| Compound | Space group | Case | measured | Method | Remark | Result |
|---|---|---|---|---|---|---|
| chalcopyrite CdGeAs<sub>2</sub> | I-42d, no. 122 | - | - | GAM | - | lowest optical phonon at the zone centre (negative if imaginary) 47.59 cm⁻¹ |
| Ga2AlPSb2 | P3m1 | -0.75% uniaxial strain along [1-100] | - | LDA | - | density of states within about 0.2 eV of the Fermi level 0.047 states/eV per atom |
| Mg<sub>3</sub>Er | Fm-3m, no. 225 | - | - | PBEsol | - | magnetic moment 0.62 μB/atom |
| HfTi<sub>2</sub>SnC<sub>4</sub> | P3m1, no. 156 | - | - | BEEF-vdW | - | formation energy -0.03 eV/atom |
| Cd<sub>4</sub>MgSeTe<sub>4</sub> | I-4m2, no. 119 | - | - | PBEsol | - | elastic Debye temperature 166.6 K |
| SrRhGeSi<sub>2</sub> | I4mm, no. 107 | - | - | PBEsol | - | bulk modulus 102 GPa |
| Zn2SiO4 | I-42m | - | - | SevenNet-0+D3(BJ) (machine-learned potential) | without LO-TO splitting | highest zone-center phonon 875 cm-1 |
| Ta<sub>2</sub>Os | P-3m1, no. 164 | - | - | PBEsol | - | density of states within about 0.2 eV of the Fermi level 0.397 states/eV per atom; shear modulus (Hill average) 128.4 GPa; Young's modulus (Hill average) 334.0 GPa; elastic constant C11 445.0 GPa; elastic constant C12 190.0 GPa; elastic constant C13 203.2 GPa |
| RbAg<sub>2</sub>RhF<sub>6</sub> | R-3, no. 148 | - | - | PBEsol | doubtful | hole mass (harmonic mean over directions) 8.714 m_e |
| Mg<sub>3</sub>V<sub>2</sub>O<sub>8</sub> | Cmce, no. 64 | -0.5% biaxial strain in the (001) plane | unstrained Mg3V2O8 (Cmce): optical gap = 3.85 eV (fundamental absorption boundary, optical absorption) | PBEsol | - | theoretical band gap 3.37 eV |
| NaCl-type CdS | - | - | CdS (wurtzite, P63mc): band gap = 2.5 eV (bulk) | HSE06 | - | theoretical band gap 1.22 eV |
| HgPb<sub>3</sub>Se<sub>3</sub>Te | R3m, no. 160 | - | - | LDA | - | hole mass (harmonic mean over directions) 0.327 m_e |
| CaFe<sub>2</sub>Si<sub>2</sub> | I4/mmm, no. 139 | +2% uniaxial strain along [100] | - | HSE06 | doubtful | energy relative to the unstrained cell 2.167 meV/atom; uniaxial stress, positive in tension 1.981 GPa |
| Ac<sub>2</sub>Se<sub>2</sub>Te | P-3m1, no. 164 | - | - | PBEsol | - | theoretical band gap 1.79 eV |
| Cd<sub>3</sub>ZnHgSe<sub>4</sub>Te | Cm, no. 8 | - | - | r²SCAN | - | density 6.025 g/cm³; mean distance to the nearest neighbour 2.594 Å; lattice constant a 22.43 Å; lattice constant b 4.344 Å; lattice constant c 6.156 Å; β of the conventional cell 105.9 ° |
| MgLaAgAu | R3m, no. 160 | - | - | r²SCAN | - | density 8.211 g/cm³; mean distance to the nearest neighbour 2.906 Å; lattice constant a 4.785 Å; lattice constant c 14.32 Å; mean distance from the Ag site to its 10 nearest neighbours 3.075 Å |
| MgZrN2 | R-3m | at 15 GPa | - | r²SCAN | - | lowest optical phonon at the zone centre (negative if imaginary) 200.8 cm⁻¹; mean lattice thermal conductivity at 300 K 29.68 W/(m K); lattice thermal conductivity across the c axis at 300 K 33.21 W/(m K); lattice thermal conductivity along the c axis at 300 K 22.62 W/(m K); mean lattice thermal conductivity at 300 K with a single isotope of each element 31.55 W/(m K) |
| Sr2BiTaO6 | C2/m | - | - | r²SCAN | - | density 7.428 g/cm³; mean distance to the nearest neighbour 2.128 Å; lattice constant a 10.14 Å; lattice constant b 5.917 Å; lattice constant c 5.974 Å; β of the conventional cell 124.4 ° |
| Ba<sub>4</sub>PtP | P2/m, no. 10 | -0.5% biaxial strain in the (010) plane | - | rSCAN | - | density of states within about 0.2 eV of the Fermi level 0.636 states/eV per atom |
| Pb3SnTe4 | R-3m | - | Sn0.25Pb0.75Te (alloy, Fm-3m): highest zone-centre phonon = 35.7 cm⁻¹ (film, 300 K, infrared reflectivity) | r²SCAN | without LO-TO splitting | highest zone-center phonon 126 cm-1 |
| La<sub>2</sub>LuAlO<sub>6</sub> | R-3, no. 148 | - | - | PBEsol | - | lowest optical phonon at the zone centre (negative if imaginary) 54.43 cm⁻¹; mean electronic relative permittivity 4.852; long-wavelength refractive index (mean over directions) 2.203; birefringence (extraordinary less ordinary index) -0.098 |
| Hf3ZrSe5Te3 | P3m1 | on the lattice of Hf3TiSe5Te3 | - | MS2 | - | density of states within about 0.4 eV of the Fermi level 0.236 states/eV per atom |
| HfAgCu | I4mm, no. 107 | - | - | WC | - | volume 16.2 Å³/atom |
| LaPrPt10 | Immm | - | - | HSE06 | - | density of states within about 0.4 eV of the Fermi level 0.527 states/eV per atom; spin polarisation near the Fermi level 0.65 %; largest spin moment on one atom 2.008 μB |